Task: estimate the HSE06 result for Al substituting for Sn (site 1 of 3) in Sn3Si5 (Pm) (1 in 12).
Answer: theoretical maximum bandgap in the neighbourhood of the Fermi energy 0.673 eV and theoretical HOMO-LUMO gap 0.000 eV

Q: What does optB86b-vdW give for Ca on the Sr site (Ca_Sr) (site 1 of 2) in ordered Ba0.25Sr0.75TiO3 (P4/mmm) (1 in 6)?
A: The theoretical maximum bandgap in the neighbourhood of the Fermi energy is 1.822 eV and the theoretical HOMO-LUMO gap is 1.822 eV.
In the lab, Ba0.25Sr0.75TiO3 (alloy, Pm-3m) shows a band gap of 3.4 eV (film, UV-vis spectrophotometry).